DFT results

crystal  symmetry  case  theory  volume [Å3/atom]  observed
AsGa2P  P-4m2, #115  (100) in-plane biaxial strain of +0.5%  r²SCAN  21.6  -
C2SiTi  P3m1, #156  (11-20) in-plane biaxial strain of -1.5%  GGA-PBEsol  11.4  -
CdO3Si  C2/m, #12  under 6 GPa pressure  GGA-PBE  10.6  CdO3Si (P21/c) at ambient pressure: volume = 12.62 Å³/atom (293 K, diffraction)
WMo2  Fmmm  -1% uniaxial strain along [010]  GGA-PBE  15.9  -
As4CZr4  I4/mmm, #139  -  MACE-MPA-0 (machine-learned potential)  26.4  -
BaSrTi2O6  P4/mmm  +0.75% biaxial strain in the (001) plane  LDA  12.1  -
PtPd2NiGe4  Pm  -4.5% biaxial strain in the (001) plane  PET-OMAD-S (machine-learned potential)  14.8  -
rutile O2Ti  P4_2/mnm, #136  -  SevenNet-0 (machine-learned potential)  10.7  volume = 10.41 Å³/atom (diffraction)
HfMoN2  P-3m1, #164  under 7.5 GPa pressure  r²SCAN  10.6  -
Zn4SeS3  P-43m  -  rSCAN  20.2  -
PTi  P6_3/mmc, #194  -  GGA-PBEsol  15.0  -
AlB3N2Sb2  Cm  -  r²SCAN  13.1  -
HLaO  Fddd, #70  under 9 GPa pressure  GGA-PBE  16.0  -
GeO2  P6_422, #181  -  MACE-MPA-0 (machine-learned potential)  16.8  GeO2 (P42/mnm): volume = 9.26 Å³/atom (diffraction)
HfSe4Sn  Cmmm, #65  -  PET-OMAD-S (machine-learned potential)  26.2  -
SnTe2  Fd-3m, #227  -  MACE-MPA-0 (machine-learned potential)  34.0  -
Cr2MoN4Ru  Pmm2, #25  -  SevenNet-0 (machine-learned potential)  9.2  -
Sr3PCl3  Pm-3m  -  GGA-PBEsol  30.1  -
NaNO2  Imm2  +2% uniaxial strain along [010]  GGA-PBE  14.1  unstrained NaNO2 (Imm2): volume = 13.92 Å³/atom (diffraction)
AsIn3P2  Imm2, #44  -  GGA-PBEsol  26.3  -
Ge3Si  P3m1, #156  -  GGA-PBEsol  22.2  -
AlGe2V  R3m, #160  under 5 GPa pressure  LDA  16.5  -
SiC  I-4m2  -1% biaxial strain in the (001) plane  PET-OMAD-S (machine-learned potential)  10.6  unstrained SiC (R3m): volume = 10.33 Å³/atom (diffraction)
Mo5N6Nb  C2/m, #12  under uniaxial strain of +3% in the [001] direction  PET-OMat-S (machine-learned potential)  10.4  -
CaLi2  Fd-3m, #227  -  MACE-MPA-0 (machine-learned potential)  28.3  volume = 28.94 Å³/atom (diffraction)
Al4C2Ge  R3m, #160  under 3 GPa pressure  GGA-PBE  14.2  -
PtInSn  P4/mmm  -  PET-OMat-S (machine-learned potential)  22.9  -
Pb2ZrTiO6  P4mm  -  GGA-PBEsol  13.5  -
AsCu6S8Sb  Pm, #6  (100) in-plane biaxial strain of +2.4%  GGA-PBE  20.0  -
Sn2AlBiO6  Fm-3m  at 6 GPa  GGA-PBEsol  12.1  -
RhCu2Al6  I4/mmm  at 3 GPa  LDA  15.2  -
Cu5Zn  P-3m1, #164  (11-20) in-plane biaxial strain of -1.2%  MACE-MPA-0 (machine-learned potential)  12.2  -